First-principles data

With PBE, we obtain for RuTa2S2 (I4/mmm, No. 139) a volume of 15 Å³/atom.

Calculations on LiIrF6 (R-3, No. 148) with PBE yield a largest atomic moment of 0.86 μB, a magnetisation of 0.21 T, a size of the spin polarisation at Fermi level of 100 % and a lead of parallel spins over the best other order of 17 meV per magnetic atom.

Calculations on RbSiH3 (P21/m, No. 11) with r2SCAN+rVV10 yield a volume of 18 Å³/atom.

Calculations on InSbS3 (Pnma, No. 62) with r2SCAN+rVV10 yield a magnetic moment of 0.0 μB/atom.

With r²SCAN, we obtain for Zn3FeTeSe3 (Pmm2, No. 25) a magnetic moment of 0.0 μB/atom.

Calculations on K2AuBi (Cmcm) with r2SCAN+rVV10 yield a volume of 34 Å³/atom.

Calculations on Hf2BeB3 (P63/mmc, No. 194) with r²SCAN yield a density of 10.50 g/cm³, a cohesive energy of 6.70 eV/atom and a states at Fermi level of 0.21 per eV per atom.

Calculations on Lu2TiRe2Si4 (P21/c, No. 14) with PBE yield a density of 10.08 g/cm³, a cohesive energy of 5.96 eV/atom and a states at Fermi level of 0.48 per eV per atom.

With PBE, we obtain for M-YTaO4 (C2/c) a formation energy of -3.3 eV/atom. Experiment gives it a formation enthalpy of -2067 kJ/mol, or -3.571 eV/atom (powder, 298 K, oxide melt solution calorimetry).

With r²SCAN, we obtain for Na2RuTaO6 (Fm-3m) a magnetic moment of 0.0 μB/atom.

With r²SCAN, we obtain for NiAs-type TiSe (P63/mmc) a density of 5.83 g/cm³, an energy above competing phases of 34 meV/atom, a cohesive energy of 4.85 eV/atom and a states at Fermi level of 0.56 per eV per atom.

With r2SCAN+rVV10, we obtain for CmBO3 (Pnma, No. 62) a formation energy of -3.2 eV/atom.

With r²SCAN, we obtain for NiIr5Si4 (P-3m1, No. 164) a magnetic moment of 0.0 μB/atom.

Calculations on the (01-12) surface of Cu2Al3 (P-3m1) with r²SCAN yield a work function of 4.6 eV.

With r²SCAN, we obtain for LiSrVO4 (Pna21, No. 33) a magnetic moment of 0.0 μB/atom.

With r2SCAN+U+rVV10, we obtain for TlFeF4 (P4/mbm, No. 127) a density of 6.21 g/cm³ and an energy above competing phases of 15 meV/atom.

With r²SCAN, we obtain for Hg2GeSiO6 (Pmn21, No. 31) a magnetic moment of 0.0 μB/atom.

With r2SCAN+U, we obtain for Ag3Co2F7 (P1, No. 1) a computed least direct gap of 1.57 eV.

Calculations on Li2Mn5As4 (I-42m, No. 121) with r2SCAN+rVV10 yield a magnetic moment of 0.5 μB/atom.

Calculations on HoVRu5Ge2 (P4/mmm, No. 123) with PBE yield a density of 10.12 g/cm³, an energy above competing phases of 77 meV/atom and a states at Fermi level of 0.96 per eV per atom.

With PBE, we obtain for NaVO3 (Pnma, No. 62) a density of 2.75 g/cm³, an energy above competing phases of 18 meV/atom and a cohesive energy of 5.48 eV/atom. Measurements on NaVO3 (Pnma) find a density of 2.92 g/cm³ (β, metamunirite, calculated from unit cell, X-ray).

Calculations on Li2Co2(SO4)3 (I-4, No. 82) (element: Li) with r2SCAN+U yield a mean binding energy of the Li of 5.35 eV per atom, a mean voltage for removing all the Li of 5.35 V, a swelling with the Li, against the emptied crystal of 1.9 %, an energy above rivals with all the Li removed of 88 meV per atom and a mean voltage of taking out all its Li of 5.35 V.

With r²SCAN, we obtain for Fe3Sb2 (P-6m2) a density of 8.07 g/cm³, an energy above competing phases of 186 meV/atom, a cohesive energy of 3.63 eV/atom and a states at Fermi level of 0.53 per eV per atom.

Calculations on Na2ThF6 (P321, No. 150) with TASK yield a computed excess of the least direct gap over the band gap in TASK of 0.04 eV.

With PBE, we obtain for PbO2 (P42/nmc, No. 137) a magnetic moment of 0.0 μB/atom.

Calculations on Li3ScCuGa3 (R3m) with r²SCAN yield a computed band gap of 0.0 eV.

With r2SCAN+rVV10, we obtain for IrVO4 (Pnc2, No. 30) a density of 8.46 g/cm³, an energy above competing phases of 30 meV/atom and a cohesive energy of 5.80 eV/atom.

Calculations on β-Rb2C2O4 with HSE06 yield a computed least direct gap of 4.69 eV.

With r²SCAN, we obtain for PbSeO4 (I41/a, No. 88) a volume of 14 Å³/atom. Measurements on PbSeO4 (Pnma) find a volume of 14.37 Å³/atom (diffraction).

Calculations on InGeTe3 (R-3, No. 148) with r2SCAN+rVV10 yield a formation energy of -0.3 eV/atom.

With r2SCAN+rVV10, we obtain for LiNdS2 (R-3m) a density of 4.09 g/cm³ and an energy above competing phases of 27 meV/atom.

With r2SCAN+rVV10, we obtain for Ba3CrSbO3 (P63/m) a density of 5.54 g/cm³, an energy above competing phases of -62 meV/atom and a cohesive energy of 5.11 eV/atom.